{"formula": "TiW5Sb2", "sg": "P-4m2, no. 115", "xc": "DFT (r2SCAN)", "volume per atom [Å³ per atom]": 16.6}
{"formula": "Ga5N2PAs2", "sg": "R3m", "xc": "PET-OMat-S (machine-learned potential)", "bulk modulus [GPa]": 81}
{"formula": "ordered Sc0.5In0.25Al0.25N", "sg": "Cmmm, no. 65", "case": "-1% equibiaxial strain in (100)", "xc": "SevenNet-0 (machine-learned potential)", "volume per atom [Å³ per atom]": 11.0}
{"formula": "ordered In0.25Ga0.5Al0.25P0.75Sb0.25", "sg": "Cm, no. 8", "xc": "hybrid DFT (HSE06)", "highest Γ-point phonon frequency of the simulation cell [cm^-1]": 395.2, "formation energy referenced to the R3m phases of In3AlP3Sb and Ga3AlP3Sb [meV/atom]": 13.54}
{"formula": "Co2WSi3", "sg": "P-4m2, no. 115", "xc": "hybrid DFT (HSE06)", "me* [mₑ]": 0.36}
{"formula": "ZrTaAl", "sg": "Imma, no. 74", "xc": "r2SCAN+SOC", "formation enthalpy [eV atom⁻¹]": -0.30}
{"formula": "ZnTe", "expt.": "static permittivity = 9.7 (cubic, 298 K)", "xc": "DFT (PBEsol)", "remark": "doubtful", "ε(0)": 11.5}
{"formula": "CaZn2As2", "sg": "P-3m1, no. 164", "case": "-3% equibiaxial strain in (0001)", "xc": "DFT (LDA)", "remark": "doubtful", "me* [mₑ]": 0.30}
{"formula": "Zr2Sn2PtS10", "sg": "P-3m1, no. 164", "case": "1.5 GPa", "xc": "r2SCAN+D3(BJ)", "volume change [%]": -4.069}
{"formula": "TiIn3", "sg": "I4/mmm, no. 139", "xc": "DFT (LDA)", "formation enthalpy [eV atom⁻¹]": -0.15}
{"formula": "CeCuGe", "sg": "P6_3/mmc, no. 194", "case": "-1.6% equibiaxial strain in (0001)", "expt.": "unstrained CeCuGe (P63/mmc): volume = 20.97 Å³/atom (diffraction)", "xc": "DFT (r2SCAN)", "volume per atom [Å³ per atom]": 20.8}
{"formula": "MoAu2Cu", "sg": "P4mm, no. 99", "xc": "DFT (PBEsol)", "elastic constant C33 [GPa]": 226.8, "elastic constant C44 [GPa]": 58.42, "direction-averaged ωp [eV]": 5.383, "bare in-plane plasma frequency ωp,ab [eV]": 6.033, "Drude plasma energy ħω_p along the c axis [eV]": 3.762, "bulk resistivity × MFP, directional mean [10⁻¹⁶ Ω m²]": 10.31}
{"formula": "Cs2SbOF5", "sg": "I4mm", "xc": "MS-PBEl", "remark": "doubtful", "hole eff. mass (directional harmonic avg.) [mₑ]": 5.212}
{"formula": "HfZrSe4", "sg": "C2/m", "xc": "DFT (LDA)", "theoretical direct gap Eg,dir [eV]": 0.279}
{"formula": "AlGaTe5", "sg": "I-4", "xc": "r2SCAN+D4", "hole eff. mass (directional harmonic avg.) [mₑ]": 0.455, "highest Γ-point phonon frequency of the simulation cell [cm^-1]": 328.1}
{"formula": "CaMg2Sb2", "sg": "P-3m1, no. 164", "case": "ε_[11-20] = +1.5%, uniaxial", "xc": "DFT (LDA)", "theoretical Eg [eV]": 0.65}